DFT results

zinc aluminum selenide (ZnAl$_{2}$Se$_{4}$) (Imma, No. 74) by r2SCAN => calculated smallest valence-to-conduction band separation at the same k-point 0.28 eV [lab value: ZnAl2Se4 (I-4): band gap 3.52 eV (13 K, optical energy gap)]
Ag$_{4}$PtSe$_{3}$ (P2$_{1}$/c, No. 14) by r2SCAN+rVV10 => cell volume per atom 19.8 Å^3/atom
OsTcTe$_{4}$ (P2$_{1}$/c, No. 14) by r2SCAN => net magnetization 0.17 μB per atom
ZnBe5N4 (R3m) by r2SCAN => theoretical density 3.70 g/cm3, energy relative to competing phases 62 meV atom⁻¹, cohesive energy 4.92 eV atom⁻¹
Ba$_{4}$ZnScOsMoO$_{12}$ (P6$_{3}$mc, No. 186) by r2SCAN+U+rVV10 => energy gain ΔE of the spin-spiral (SS) state vs. the lowest collinear state 1.9 meV per magnetic atom, spin-spiral wavelength λ 9 Å, deviation from collinearity of the nearest mutually rotated spins in the spin spiral 60 degrees, magnitude of the spin-spiral wave vector q 416 ° per nm
Y2Zn2TaN5 (Cmc21) by r2SCAN => E$_{f}$ -1.01 eV atom⁻¹
Zn$_{3}$Ti$_{2}$N$_{4}$ (Cm, No. 8) by r2SCAN => cell volume per atom 12.4 Å^3/atom
lithium gallium selenide (LiGaSe$_{2}$) (Pna2$_{1}$, No. 33), (100) face by r2SCAN => specific surface energy 0.44 J/m²
LaTaCuSi (C2/m, No. 12) by r2SCAN => theoretical density 8.29 g/cm3, energy relative to competing phases 82 meV atom⁻¹, cohesive energy 5.56 eV atom⁻¹, DOS(E$_{F}$) 0.61 per eV per atom
Fe$_{6}$CoPt$_{2}$ (I4/mmm, No. 139) by r2SCAN => modulus of rigidity (G) 61 GPa, elastic modulus 167 GPa
NbWS5 (Pm) by r2SCAN+rVV10 => theoretical density 5.32 g/cm3, energy relative to competing phases 39 meV atom⁻¹, cohesive energy 5.27 eV atom⁻¹, DOS(E$_{F}$) 0.07 per eV per atom
Cs3Tl2Pb4 (Immm) by r2SCAN => net magnetization 0.00 μB per atom
HgZn$_{3}$Se$_{3}$S (Cm, No. 8), (010) face by r2SCAN+rVV10 => specific surface energy 0.84 J/m²
ScRhP (P-62m) by r2SCAN => bulk modulus B 176 GPa
MoZn$_{3}$ (Pm-3m, No. 221) by r2SCAN => bulk modulus B 154 GPa
RbAg$_{2}$F$_{4}$ (P2$_{1}$/m, No. 11) by r2SCAN => E$_{f}$ -1.77 eV atom⁻¹
CdSn$_{2}$As$_{2}$ (R-3m, No. 166) by r2SCAN+rVV10 => bulk modulus B 59 GPa
La$_{3}$GaP$_{4}$ (P3m1, No. 156) by r2SCAN+rVV10 => net magnetization 0.01 μB per atom
Mn2Fe3Ge3 (Cmcm), (001) surface by r2SCAN => specific surface energy 1.16 J/m²
PtSnO (P-1, No. 2) by r2SCAN+rVV10 => net magnetization 0.00 μB per atom
InGaSb$_{4}$ (Pm, No. 6) by r2SCAN+rVV10 => calculated electronic band gap 0.00 eV
NiAl$_{2}$ (Fm-3m, No. 225) by r2SCAN => theoretical density 4.17 g/cm3, cohesive energy 4.39 eV atom⁻¹, DOS(E$_{F}$) 0.415 per eV per atom
NiSc$_{2}$O$_{4}$ (P-1, No. 2) by r2SCAN+U => largest atom-resolved magnetic moment 1.67 μB, saturation magnetization 0.00 T, magnetic energy difference ΔE = E$_{other}$ − E$_{FM}$ (lowest-energy other order) -25 meV per magnetic atom
SbS$_{2}$ (P2$_{1}$, No. 4) by r2SCAN+rVV10 => cell volume per atom 24.1 Å^3/atom
BiGaO2 (P21/c) by r2SCAN+rVV10 => E$_{f}$ -1.53 eV atom⁻¹
Cs$_{2}$Cu$_{2}$TiTe$_{4}$ (C222, No. 21), (001) face by r2SCAN => specific surface energy 0.29 J/m²
VCu (P4/nmm) by r2SCAN => largest atom-resolved magnetic moment 1.34 μB, saturation magnetization 0.00 T, absolute spin polarisation at the Fermi level 0.00 %, magnetic energy difference ΔE = E$_{other}$ − E$_{FM}$ (lowest-energy other order) -37 meV per magnetic atom
Ag$_{3}$GaI$_{4}$ (Cm, No. 8) by r2SCAN+rVV10 => E$_{f}$ -0.23 eV atom⁻¹
HfTi$_{2}$S$_{6}$ (P-31m, No. 162) by rev-vdW-DF2 => cell volume per atom 20.0 Å^3/atom
Hf2Ta2HgSi (F222), (111) surface by r2SCAN => specific surface energy 1.98 J/m²
FeScAlVN$_{4}$ (R3m, No. 160) by r2SCAN => cell volume per atom 10.3 Å^3/atom
Zr$_{2}$Ir$_{3}$Pt$_{3}$ (Pmmm, No. 47), (010) face by PBEsol => specific surface energy 2.88 J/m²